First-principles data

* trigonal Y3BAs4 (P3m1), at 8 GPa: HSE06@PBE theoretical VBM–CBM gap 0.88 eV
* rhombohedral BaSnS2 (R-3m), with the lattice vectors of PbSnS2: PET-OMat-S (machine-learned potential) elastic stiffness constant C44 56.11 GPa, ν_VRH 0.366, vL (polycrystal) 4.693 km/s, aggregate shear-wave velocity VS 2.160 km/s, Debye temperature from elastic wave velocities 244.5 K; vs experiment: unstrained BaSnS2 (monoclinic, P21/c): Debye temperature = 198 K (powder, calorimetric, heat capacity)
* orthorhombic IrAg (Cmmm): DFT-LDA mean density of states in a window of roughly ±0.2 eV centred on EF 1.046 states/eV per atom, avg. Fermi velocity vF 3.893 10⁵ m/s
* Pb3Si3N8 (P-6): DFT (PBE) (remark: doubtful: the gap is so narrow that the bands may be crossed or inverted) theoretical lowest direct band-gap energy E_dir 0.113 eV
* SnO2 (Fd-3m): PBEsol+U V/N 28.8 Å^3/atom; vs experiment: SnO2 (P42/mnm): volume = 11.92 Å³/atom (diffraction)
* tetragonal Mn3Fe3GaGe (P4mm), biaxially strained by +1.5% in the (001) plane: DFT (PBE) V/N 12.2 Å^3/atom
* hexagonal W2TaReS8 (P-6m2): HSE03 theoretical VBM–CBM gap 0.00 eV
* trigonal PdCo2Si6 (P-3m1), biaxially strained by -3% in the (10-10) plane: DFT (PBE) mean density of states in a window of roughly ±0.2 eV centred on EF 0.267 states/eV per atom
* orthorhombic CuSn8Sb (C222): DFT-LDA theoretical VBM–CBM gap 0.00 eV
* Al4Se3S (P3m1): rSCAN (remark: doubtful: it includes the strain energy of another functional's geometry) E_form -0.89 eV per atom
* ZnZr2NiIn (Cmmm): DFT (PBE) V/N 18.4 Å^3/atom
* half-Heusler MgCuSb, biaxially strained by -1.5% in the (001) plane: PET-MAD-S 1.6 (machine-learned potential) (remark: without LO-TO splitting) highest Γ-point phonon frequency 227 cm⁻¹
* monoclinic Ca4GeN4 (P2_1/c), biaxially strained by +3% in the (010) plane: DFT (PBEsol) theoretical VBM–CBM gap 1.37 eV
* β-K2SO4-type Ba2SiO4, biaxially strained by +0.75% in the (010) plane: DFT (PBEsol) V/N 15.8 Å^3/atom; vs experiment: unstrained Ba2SiO4 (Pnma): volume = 15.84 Å³/atom (diffraction)
* tetragonal K2LiMnF6 (I4/mmm): PBE+U theoretical band gap on the k-point mesh, which may exceed the true gap (0 if below 0.1 eV) 1.46 eV
* half-Heusler ZrPdSn, biaxially strained by -0.75% in the (111) plane: DFT (PBE) V/N 21.6 Å^3/atom; vs experiment: unstrained ZrPdSn (F-43m): volume = 21.05 Å³/atom (diffraction)
* cubic CdSe (F-43m), with the lattice vectors of CdS: DFT (r2SCAN) incompressibility 90 GPa; vs experiment: unstrained CdSe (wurtzite, P63mc): bulk modulus = 53 GPa
* rock salt CrN: WC (remark: not the ground state) mean density of states in a window of roughly ±0.2 eV centred on EF 1.199 states/eV per atom, spin polarization near the Fermi level 58.85 %, maximum local spin moment 1.831 μB; vs experiment: ordered moment = 2.4 μB (for Cr, in the orthorhombic phase below the Néel point, by neutron diffraction)
* tetragonal Ba3HfPb2O9 (P4/mmm): DFT (PBE) density ρ 8.001 g/cm3, mean NN distance 2.308 angstrom, unit cell dimension a 4.299 angstrom, unit cell dimension c 12.90 angstrom, mean bond length between the Pb site and its 6 nearest neighbours 2.166 angstrom
* orthorhombic InNi3 (Cmmm), with the lattice vectors of PdNi3: DFT (PBEsol) mean NN distance 2.532 angstrom, mean bond length between the In site and its 12 nearest neighbours 2.539 angstrom
* SnGeSe2 (P4/nmm): rev-vdW-DF2 V/N 26.0 Å^3/atom
* Ti3C2F (P-4m2): PET-OMat-S (machine-learned potential) V/N 11.6 Å^3/atom
* monoclinic In3Al2GaP3As3 (Cm), -3% uniaxial strain parallel to [001]: PET-OMat-S (machine-learned potential) strain energy per atom 6.602 meV atom⁻¹, σ_uniaxial (tensile > 0) -2.769 GPa
* cubic ZnHF (F-43m): DFT (PBEsol) V/N 9.7 Å^3/atom
* Tm2RuCo2Ga9 (Cmcm): DFT (PBE) V/N 16.0 Å^3/atom
* RbKRe4As4 (C2/m): DFT-LDA minimum distance from Re to its nearest neighbors 2.470 angstrom, longest Re–neighbour distance in the first coordination sphere 2.825 angstrom
* tetragonal Sr2AlNbO6 (P4/mmm): DFT (PBEsol) (remark: doubtful) me* 0.40 m₀
* AgNbO3 (Pm-3m): GW (G0W0@PBE) theoretical lowest direct band-gap energy E_dir 2.821 eV; vs experiment: AgNbO3 (Pbcm): band gap = 2.8 eV (polycrystal, UV-vis absorption)
* tetragonal CoAgCu3 (I4mm): PET-OMat-S (machine-learned potential) VRH shear modulus G 44.66 GPa, isotropic Young's modulus in the Voigt–Reuss–Hill (VRH) scheme 120.7 GPa, elastic stiffness constant C11 212.4 GPa, elastic stiffness constant C12 81.91 GPa, elastic stiffness constant C13 118.9 GPa, elastic stiffness constant C33 152.9 GPa
* ScGaZnO4 (R3m): DFT (PBE) (remark: doubtful) hole effective mass (harmonic mean over directions) 1.274 m₀
* cubic Cs2LiLaCl6 (Fm-3m), with the lattice vectors of Cs2LiYCl6: optB88-vdW theoretical VBM–CBM gap 4.80 eV
* monoclinic InGaAl4N6 (Cm): hybrid DFT (HSE06) theoretical VBM–CBM gap 3.63 eV